First-principles data

Calculations on monoclinic Lu2Zr2O7 (space group C2/m, no. 12) with PBEsol yield a volume of 16 Å³ per atom.
With AK13, we obtain for tetragonal MgZnGeSiP4 (space group I-4, no. 82) a theoretical band gap of 2.2 eV.
Calculations on cubic B4As3P (space group P-43m, no. 215) with PET-OMAD-S (machine-learned potential) yield a bulk modulus of 141 GPa.
Calculations on InGaP2 (space group Cmmm) (at 1.5 GPa) with B1WC yield a theoretical band gap of 1.9 eV. Measurements on Ga0.5In0.5P (alloy, F-43m) at ambient pressure find a band gap of 1.9 eV (298 K, direct, random alloy (disordered Ga/In)).
With HSE12s, we obtain for D019 Ti3Sn a volume of 18 Å³ per atom.
Calculations on cubic Ca3MgN (space group Pm-3m, no. 221) with r2SCAN yield a density of states within about 0.2 eV of the Fermi level of 0.628 states/eV per atom, a Drude plasma energy (mean over directions) of 3.781 eV and a resistivity times mean free path, ρλ (mean over directions) of 16.63 10⁻¹⁶ Ω m².
Calculations on orthorhombic AgTlSSe (space group I212121, no. 24) with HSE06 yield a theoretical smallest direct gap of 0.209 eV.
With PBEsol, we obtain for monoclinic yttria (+1.12% shear strain between [100] and [010]) (remark: without LO-TO splitting) a top optical phonon of 604 cm⁻¹. Experiment gives unstrained Y2O3 (Ia-3) a highest zone-centre phonon of 592 cm⁻¹ (powder, Raman).